According to DFT (PBE), kotulskite (PdTe) (#194) (at 2 GPa) (remark: without LO-TO splitting) has a top zone-centre optical mode of 176 1/cm.

According to GFN1-xTB (tight binding), hcp Ag (+0.5% biaxial strain in the (0001) plane) (remark: without LO-TO splitting) has a top zone-centre optical mode of 165 1/cm.

At the DFT (PBEsol) level, rock-salt NaBr (Fm-3m) (at 4 GPa) (remark: without LO-TO splitting) shows a top zone-centre optical mode of 189 1/cm. Experimentally, NaBr (Fm-3m) has a highest zone-centre phonon of 135 cm⁻¹ (film, far-infrared transmission).

According to DFT (PBEsol), zinc-blende InAs (at 1.5 GPa) (remark: without LO-TO splitting) has a top zone-centre optical mode of 217 1/cm. In experiments on InAs (F-43m) at ambient pressure, the highest zone-centre phonon is 214.8 cm⁻¹.

According to DFT (r2SCAN), rock-salt ScAs (-1.2% biaxial strain in the (001) plane) (remark: without LO-TO splitting) has a top zone-centre optical mode of 253 1/cm.

According to PET-OMAD-S (machine-learned potential), Ru3Pt (P-6m2) (remark: without LO-TO splitting) has a top zone-centre optical mode of 272 1/cm.

At the DFT (PBEsol) level, cubic ZrGa$_{2}$Al (#225) (remark: without LO-TO splitting) shows a top zone-centre optical mode of 188 1/cm.

At the DFT (PBEsol) level, cubic LiPd$_{2}$Sn (#225) (remark: without LO-TO splitting) shows a top zone-centre optical mode of 360 1/cm.

At the DFT (PBEsol) level, hexagonal KSnAs (#186) (remark: without LO-TO splitting) shows a top zone-centre optical mode of 216 1/cm.

At the DFT (PBEsol) level, tetragonal W$_{2}$Ta (#139) (on the lattice of W2Mo) (remark: without LO-TO splitting) shows a top zone-centre optical mode of 223 1/cm.

According to DFT (PBEsol), vacancy-ordered double perovskite Cs$_{2}$TeI$_{6}$ (+1.6% biaxial strain in the (001) plane) (remark: without LO-TO splitting) has a top zone-centre optical mode of 162 1/cm.

According to GFN1-xTB (tight binding), zinc-blende Si$_{0.5}$Ge$_{0.5}$ (-0.8% biaxial strain in the (001) plane) (remark: without LO-TO splitting) has a top zone-centre optical mode of 338 1/cm. Experiment gives Si0.5Ge0.5 (diamond-type random alloy, Fd-3m) a highest zone-centre phonon of 490 cm⁻¹ (film, 300 K, Raman scattering).

At the DFT (r2SCAN) level, NiRuAl2 (P4/mmm) (remark: without LO-TO splitting) shows a top zone-centre optical mode of 391 1/cm.

At the SevenNet-l3i5 (machine-learned potential) level, Pt2Si (I4/mmm) (remark: doubtful: this method may have relaxed the cell to another structure than the given one; without LO-TO splitting) shows a top zone-centre optical mode of 280 1/cm.

At the DFT (PBE) level, hcp Mg (#194) (+4.5% biaxial strain in the (10-10) plane) (remark: without LO-TO splitting) shows a top zone-centre optical mode of 213 1/cm. When unstrained Mg (hcp, P63/mmc) is measured, the highest zone-centre phonon is 7.23 THz (290 K, Γ3+ mode, from force-constant fit to measured phonon data).

According to DFT (PBEsol), rhombohedral NaNGeO (#160) (remark: doubtful; without LO-TO splitting) has a top zone-centre optical mode of 1012 1/cm.